DFT results

MnCo<sub>2</sub>InN (P4/mmm)
functional: DFT-PBEsol
remark: doubtful
density of states within about 0.2 eV of the Fermi level: 1.183 states/eV per atom
spin polarisation near the Fermi level: -43.21 %

AgLaPt<sub>2</sub>Al<sub>2</sub> (P-3m1), constrained to the MgLaPt<sub>2</sub>Al<sub>2</sub> lattice
functional: DFT-r2SCAN
density of states within about 0.2 eV of the Fermi level: 0.513 states/eV per atom

LuNi3Si2 (P6/mmm)
functional: r2SCAN+rVV10
density of states within about 0.2 eV of the Fermi level: 0.611 states/eV per atom

Au<sub>2</sub>CuSn<sub>4</sub> (C2/m), pressurized to 1.5 GPa
functional: DFT-r2SCAN
density of states within about 0.2 eV of the Fermi level: 0.312 states/eV per atom

IrMgIn<sub>3</sub> (Pm-3m), constrained to the CoMgIn<sub>3</sub> lattice
functional: OFR2
density of states within about 0.2 eV of the Fermi level: 0.426 states/eV per atom

SnPt<sub>2</sub>STe<sub>4</sub>Se (Cm), +1.5% [001]/[010] shear strain
functional: HISS
density of states within about 0.2 eV of the Fermi level: 0.072 states/eV per atom

Ti<sub>2</sub>MoGe<sub>6</sub> (C222)
functional: DFT-PBEsol
density of states within about 0.2 eV of the Fermi level: 0.333 states/eV per atom

RuRhFe<sub>2</sub>P<sub>4</sub> (Pm)
functional: DFT-PBEsol
density of states within about 0.2 eV of the Fermi level: 0.445 states/eV per atom
spin polarisation near the Fermi level: 7.35 %
largest spin moment on one atom: 0.148 μB

NiPt (Amm2)
functional: PBEsol+SOC
density of states within about 0.2 eV of the Fermi level: 1.713 states/eV per atom
largest spin moment on one atom: 0.752 μB
largest orbital moment on one atom, in size: 0.105 μB
experiment: Ni0.5Pt0.5 (alloy, Fm-3m): ordered moment 0.28 μB (for Ni, magnetic diffuse neutron scattering)

Cu<sub>3</sub>Sn (P6<sub>3</sub>/mmc), (11-20)-plane biaxial strain: -2.4%
functional: DFT-PBEsol
remark: doubtful
density of states within about 0.2 eV of the Fermi level: 0.275 states/eV per atom

ZrTiPd2 (P4/mmm)
functional: MS-PBEl
density of states within about 0.2 eV of the Fermi level: 0.818 states/eV per atom
mean Fermi velocity: 4.090 10⁵ m/s

Ti3Rh2In3 (P-62m)
functional: DFT-PBEsol
density of states within about 0.2 eV of the Fermi level: 0.604 states/eV per atom

La2Co (R-3m)
functional: DFT (LDA)
density of states within about 0.2 eV of the Fermi level: 1.012 states/eV per atom
mean Fermi velocity: 3.797 10⁵ m/s

Rh₂SrBaO₆ (P3m1), (0001) plane strained biaxially by +2.4%
functional: DFT-r2SCAN
density of states within about 0.2 eV of the Fermi level: 0.584 states/eV per atom
energy relative to the unstrained cell: 7.249 meV/atom
mean in-plane stress, positive in tension: 3.507 GPa

Y<sub>2</sub>Ni<sub>3</sub> (Cmce)
functional: DFT (LDA)
density of states within about 0.2 eV of the Fermi level: 0.732 states/eV per atom

TiMo<sub>5</sub> (Cmmm)
functional: DFT (LDA)
density of states within about 0.2 eV of the Fermi level: 0.488 states/eV per atom